Simulation summary

1. kotoite-type Ni$_{3}$(BO$_{3}$)$_{2}$: PBE0 unit cell dimension a 4.453 Å, length of lattice vector b 5.407 Å, unit-cell edge length c 8.308 Å [observed: a = 4.459, b = 5.396, c = 8.297 Å (diffraction, on the paper's own axes)]
2. B2 PdAl in Pm$\bar{3}$m, #221: vdW-DF3-opt2 unit cell dimension a 3.058 Å [observed: a = 3.049 Å (CsCl type, phase stable above 1128 K)]
3. L21 Ni$_{2}$HfAl: LAK unit cell dimension a 6.121 Å [observed: a = 6.08 Å]
4. hexagonal ZrIrSn in P$\bar{6}$2c, #190: B3LYP mean atomic volume 19.7 A^3/atom [observed: ZrIrSn (P-62m): volume 18.88 Å³/atom (diffraction)]
5. orthorhombic Mn$_{3}$B$_{4}$ in Immm, #71: LAK spin moment per Mn atom 2.78 μ_B [observed: ordered moment 0.44 μB (orthorhombic, for Mn, 4.2 K, Mn II site)]
6. Zr3Al in Pm-3m: SCAN bulk modulus K 101 GPa
7. thenardite (Na2SO4) in Fddd: HSEsol calculated band gap 7.09 eV
8. HoVO4 in I41/amd: HSE06+D3 polycrystalline shear modulus G 57.6 GPa, Young's modulus of a randomly oriented polycrystal 153 GPa, polycrystalline Poisson's ratio ν 0.333, elastic stiffness coefficient c$_{11}$ 282 GPa, elastic stiffness coefficient c$_{12}$ 54.4 GPa, elastic stiffness coefficient c$_{13}$ 94.3 GPa [observed: C11 246.4 GPa]
9. orthorhombic Tl$_{3}$PS$_{4}$ in Pnma, #62: revTPSS formation energy per atom -0.41 eV per atom
10. TiFe in Pm-3m: LDA sound velocity, longitudinal 7.13 km/s, transverse speed of sound 3.79 km/s, θ$_{Debye}$ 543 K [observed: Debye temperature 529 K (CsCl type, Mossbauer lattice temperature from 78-295 K slope, bare Fe atom mass assumed, 57Fe Mossbauer recoil-free fraction)]
11. α-Bi$_{2}$Mo$_{3}$O$_{12}$, on the r2SCAN structure: LC-ωPBE calculated band gap 8.67 eV [observed: band gap 2.88 eV]
12. monoclinic CrP$_{4}$ in C2/c, #15: MS2 spin moment per Cr atom 1.36 μ_B
13. MgCr2O4 in Cmcm: HSE06+D3 bulk modulus K 218 GPa [observed: bulk modulus 185.4 GPa (with its pressure derivative fixed at 4, by x-ray diffraction under pressure)]
14. NaOsO3 in Pnma: HSEsol polycrystalline shear modulus G 106 GPa, Young's modulus of a randomly oriented polycrystal 265 GPa, polycrystalline Poisson's ratio ν 0.249, elastic stiffness coefficient c$_{11}$ 314 GPa, elastic stiffness coefficient c$_{12}$ 78.9 GPa, elastic stiffness coefficient c$_{13}$ 154 GPa
15. orthorhombic PbBi$_{2}$S$_{4}$ in Pnma, #62: revPBE (remark: it relaxed far from the starting structure) polycrystalline shear modulus G 12.3 GPa, Young's modulus of a randomly oriented polycrystal 31.1 GPa, polycrystalline Poisson's ratio ν 0.263, elastic stiffness coefficient c$_{11}$ 29.3 GPa, elastic stiffness coefficient c$_{12}$ 8.1 GPa, elastic stiffness coefficient c$_{13}$ 0.0 GPa
16. monoclinic KAsSe$_{2}$ in Cc, #9: SCAN formation energy per atom -0.71 eV per atom